Task: estimate the DFT-PBEsol result for Mg4Hg2Te3S3 (space group P1).
Answer: volume 28.2 Å³ per atom

Q: What does MACE-MPA-0 (machine-learned potential) give for Ta2NbGe2Si4 (space group C222)?
A: The volume is 15.0 Å³ per atom.

Q: What does optB88-vdW give for W4TaMo (space group Cmmm)?
A: The volume is 16.3 Å³ per atom.

Q: What does DFT-PBEsol give for Cs2GeSeTe (space group P21/m)?
A: The volume is 42.0 Å³ per atom.

Task: estimate the PET-OMat-S+D3(BJ) (machine-learned potential) result for wurtzite H4NF (at p = 3 GPa).
Answer: volume 9.3 Å³ per atom
When H4NF (P63mc) at ambient pressure is measured, the volume is 10.17 Å³/atom (diffraction).

Q: What does DFT-PBEsol give for Pt2Ti2GeSi (space group R3m) (uniaxially strained by -1.5% along [0001])?
A: The volume is 16.8 Å³ per atom.

Q: What does HSE03 give for LaPtAs (space group I41md)?
A: The volume is 22.6 Å³ per atom.

Q: What does DFT (LDA) give for SrBaH3I (space group C2/m)?
A: The volume is 19.9 Å³ per atom.

Q: What does DFT-PBEsol give for LaMgNO (space group Pmc21)?
A: The volume is 16.1 Å³ per atom.

Q: What does GFN1-xTB (tight binding) give for WNbSSe3 (space group P3m1) (-0.8% equibiaxial strain in (0001)) (remark: doubtful: it relaxed to a cell whose proportions differ from the given one's by over 8%)?
A: The volume is 17.6 Å³ per atom.

Task: estimate the PET-OMat-S (machine-learned potential) result for CoAlGe (space group P4/nmm) (+1% biaxial strain in the (110) plane).
Answer: volume 14.5 Å³ per atom

Q: What does DFT-r2SCAN give for In2ZnSe4 (space group P-42m) (+1% equibiaxial strain in (001))?
A: The volume is 27.6 Å³ per atom.
Measurements on unstrained In2ZnSe4 (I-4) find a volume of 26.60 Å³/atom (diffraction).

Q: What does DFT-r2SCAN give for AgCu3Rb2Fr2Te4 (space group Cm)?
A: The volume is 34.0 Å³ per atom.

Task: estimate the DFT (LDA) result for WNb (space group P4/nmm).
Answer: volume 16.1 Å³ per atom

Q: What does Stillinger-Weber (force field) give for HgTe (space group F-43m) (-4.5% biaxial strain in the (001) plane)?
A: The volume is 32.5 Å³ per atom.
In experiments on unstrained HgTe (F-43m), the volume is 33.50 Å³/atom (diffraction).

Task: estimate the EAM (force field) result for Al2Co3Mo3 (space group R32) (at p = 4 GPa).
Answer: volume 14.4 Å³ per atom